WC predicts that HfN3Nb2 in I4/mmm, #139 (ε_[001] = +2%, uniaxial) has an electronic DOS in a window of about ±0.2 eV centered on the Fermi energy of 0.363 states/eV per atom.
DFT-PBE gives GePt2Si in Pmn2_1, #31 (under 5 GPa) a calculated electronic band gap of 0.00 eV.
DFT-PBE gives AlGaIn2O6 in P-6m2, #187 ((11-20) biaxial strain, ε = -1.5%) (remark: doubtful) a hole conductivity effective mass (directional harmonic mean) of 1.814 mₑ.
GFN1-xTB (tight binding) predicts that CoNi2PtSi4 in Pm, #6 (ε_[001] = -2%, uniaxial) (remark: doubtful: it relaxed to a cell whose proportions differ from the given one's by over 8%) has a mean atomic volume of 13.9 Å³ per atom.
DFT-PBE gives AlPt3 in Pm-3m, #221 an electronic DOS in a window of about ±0.2 eV centered on the Fermi energy of 0.700 states/eV per atom, a mean Fermi speed of 3.747 10⁵ m/s, a VRH shear modulus G of 93.07 GPa, a polycrystalline Young's modulus (Hill) of 245.5 GPa, a stiffness matrix element C11 of 318.9 GPa and a stiffness matrix element C12 of 179.1 GPa.
DFT-PBEsol predicts that SnGe in P-3m1 has a mean atomic volume of 28.6 Å³ per atom.
DFT-PBE predicts that HfO8TiW2 in Pmmm, #47 ((010) biaxial strain, ε = -2.4%) has an electronic DOS in a window of about ±0.4 eV centered on the Fermi energy of 0.561 states/eV per atom, an energy difference ΔE with respect to the unstrained lattice of 23.94 meV atom⁻¹ and an avg. in-plane stress (+ = tension) of -14.25 GPa.
PET-OMAD-S (machine-learned potential) predicts that Mo5N6W in P-3m1, #164 (+2.25% [0001]/[11-20] shear strain) has an energy difference ΔE with respect to the unstrained lattice of 4.545 meV atom⁻¹ and a shear stress τ of 6.553 GPa.
DFT-PBE gives Ag2S3Sb2Te3 in Cm, #8 an E_f of -0.02 eV per atom.
PBE+D3(BJ) predicts that In2Sb2Se3Te3 in Cm, #8 has an E_f of -0.26 eV per atom.
GLLB-SC predicts that vacancy-ordered double perovskite cesium tellurium chloride (ε_[110] = -1%, uniaxial) (remark: doubtful) has a hole conductivity effective mass (directional harmonic mean) of 2.287 mₑ.
DFT-PBEsol gives Mg2SeTe in R3m a calculated minimum direct band gap of 1.659 eV.
GLLB-SC gives C3GeO8 in C2, #5 ((001) biaxial strain, ε = +4.5%) a me* of 0.97 mₑ.
Experimentally, InS (Pnnm) has a volume of 23.29 Å³/atom (diffraction). DFT-PBEsol gives orthorhombic InS in Pnnm a mean atomic volume of 23.0 Å³ per atom.
DFT (r2SCAN) predicts that GeSiSn in Imm2, #44 has a lattice parameter along the a axis of 4.126 angstrom, a lattice constant b of 12.51 angstrom, a unit cell dimension c of 5.897 angstrom, a ρ of 4.789 g/cc, an average nearest-neighbour interatomic distance of 2.479 angstrom and a shortest Sn–neighbor distance in the first coordination shell of 2.594 angstrom.
DFT (r2SCAN) predicts that Ni2O15Sr5V3 in P-3m1, #164 has a largest single-site spin moment (m_max) of 1.350 Bohr magnetons.
WC gives fluorite-type Al2Cu an electronic DOS in a window of about ±0.2 eV centered on the Fermi energy of 0.282 states/eV per atom and a mean Fermi speed of 11.43 10⁵ m/s.
r²SCAN+rVV10 gives NbSe4W in P-6m2, #187 (uniaxial strain ∥ [1-100]: -4.5%, transverse dimensions constant) a calculated electronic band gap of 0.00 eV.
DFT (r2SCAN) predicts that Sr2Ca2As2O in Imm2 has a mean atomic volume of 25.1 Å³ per atom.
In experiments on unstrained GaAs (zinc blende, F-43m), the hole mass is 0.5 m_e. DFT (LDA) gives zincblende gallium arsenide (+1.5% [110]/[001] shear strain) a hole conductivity effective mass (directional harmonic mean) of 0.063 mₑ, an energy difference ΔE with respect to the unstrained lattice of 0.887 meV atom⁻¹ and a shear stress τ of 0.840 GPa.
DFT-PBEsol predicts that a sheet of BiPS3 has an average nearest-neighbour interatomic distance of 2.346 angstrom, a thickness between the outermost atoms of 4.668 angstrom, a lattice parameter along the a axis of 3.648 angstrom, a lattice constant b of 10.80 angstrom and an average of the 3 shortest interatomic distances from the P site of 2.268 angstrom.
DFT-PBEsol predicts that AgCuO4 in Amm2, #38 has a lattice parameter along the a axis of 4.290 angstrom, a lattice constant b of 2.932 angstrom, a unit cell dimension c of 9.944 angstrom, a ρ of 6.251 g/cc and an average nearest-neighbour interatomic distance of 1.953 angstrom.
WC predicts that MgMn in Pm-3m, #221 (remark: not the ground state) has a largest single-site spin moment (m_max) of 3.237 Bohr magnetons.
hybrid DFT (HSE06) gives AsBiHg5P2Zn in Amm2, #38 a calculated electronic band gap of 0.00 eV.
DFT-PBEsol gives Cr2VAs2I2 in C2/m (+0.8% uniaxial strain along [001]) a lattice parameter along the a axis of 13.46 angstrom, a lattice constant b of 3.794 angstrom, a unit cell dimension c of 6.833 angstrom, a ρ of 5.891 g/cc, an average nearest-neighbour interatomic distance of 2.546 angstrom and a shortest As–neighbor distance in the first coordination shell of 2.442 angstrom.
MACE-MPA-0 (machine-learned potential) predicts that SnWO5 in I4mm (remark: without LO-TO splitting) has a highest-frequency Γ mode without LO–TO splitting of 929 1/cm.
Experiment gives Al0.5In0.5P (alloy, F-43m) a smallest direct gap of 2.69 eV (film, 5 K). GW (G0W0 from PBEsol) gives InAlP2 in P-4m2 (-1% uniaxial strain along [001]) a calculated minimum direct band gap of 2.344 eV.
DFT (LDA) predicts that C3Sn5 in Cm, #8 (remark: doubtful: it includes the strain energy of another functional's geometry) has an E_f of 0.95 eV per atom.
r²SCAN+D3(BJ) gives InBP2 in P3m1 (on the lattice of GaBP2) an electronic DOS in a window of about ±0.2 eV centered on the Fermi energy of 0.135 states/eV per atom.
hybrid DFT (HSE06) predicts that Cd3Se2Te in I4/mmm, #139 has a calculated electronic band gap of 0.00 eV.
PET-MAD-S 1.6 (machine-learned potential) predicts that InN8Sc3Y4 in P2/m, #10 has a VRH shear modulus G of 118.7 GPa, a polycrystalline Young's modulus (Hill) of 287.3 GPa, a Poisson's ratio (Hill) of 0.210, a longitudinal wave speed cL in a polycrystal of 7.561 km s⁻¹, a polycrystalline transverse sound velocity of 4.579 km s⁻¹ and an elastic Debye temperature θD of 638.3 K.
revTPSS predicts that PdAu2In in P3m1 (at 8 GPa) has an electronic DOS in a window of about ±0.2 eV centered on the Fermi energy of 0.352 states/eV per atom and a mean Fermi speed of 7.747 10⁵ m/s.